Calculations on SrTiO3 (P4mm) with GW (G0W0 from PBE) yield a computed Eg^dir of 3.780 eV. Experiment gives SrTiO3 (perovskite, Pm-3m) a smallest direct gap of 3.75 eV (ellipsometry).
With PW91, we obtain for a sheet of HfSSe (remark: without LO-TO splitting) an ω_max(Γ) of 301 cm-1.